Relaxed structures from a DFT study of Br on O's site in SnO (P4/nmm)

They can include metastable forms and reference structures, such as a clean host or a free molecule. Learned potentials proposed many of the starting structures, and made any amorphous part.

A periodic cell (BrO23Sn24, atomic moments summing to 0.5 μB), relaxed in r2SCAN+rVV10:
48
Lattice="7.5891 -3.7946 4.7668 3.7946 7.5891 -4.7668 -3.7946 7.5891 4.7668" pbc="T T T"
Sn 3.014 3.403 -1.556
Sn 6.692 6.681 -1.179
Sn 2.701 6.74 -1.092
Sn 2.848 10.373 -1.135
O 4.78 3.372 -0.449
O 10.354 4.597 -0.058
O 4.702 6.65 -0.078
O 0.924 10.477 -0.061
O 2.641 4.812 0.007
O 6.759 4.874 -0.005
O 4.783 10.345 0.023
O 2.906 12.252 0.016
Br 3.009 1.265 0.14
O 0.853 6.781 0.089
O 6.706 8.487 0.074
O 2.801 8.563 0.1
O 0.607 2.775 0.349
Sn 4.756 4.795 1.067
Sn 0.967 12.355 1.088
Sn 0.856 4.724 1.202
Sn 8.501 4.738 1.172
Sn 4.752 8.488 1.191
Sn 0.879 8.628 1.201
Sn 0.564 0.873 1.352
Sn 5.216 0.585 1.539
Sn -0.922 6.399 3.54
Sn 6.603 10.369 3.55
Sn 2.867 10.519 3.51
Sn 2.867 2.791 3.629
Sn 6.647 2.939 3.593
Sn 2.801 6.631 3.573
Sn 6.581 6.671 3.591
Sn 6.698 -1 3.693
O 6.694 1.036 4.667
O 2.876 4.673 4.724
O -2.825 6.573 4.683
O 2.749 8.6 4.678
O 4.867 -0.912 4.8
O 4.773 2.836 4.761
O 6.566 4.85 4.782
O 4.641 6.68 4.76
O 6.587 8.543 4.773
O 4.684 10.426 4.756
O 1.044 6.536 4.899
Sn 4.831 0.955 5.901
Sn 4.709 4.756 5.918
Sn 4.677 8.595 5.884
Sn 1.021 4.627 5.965
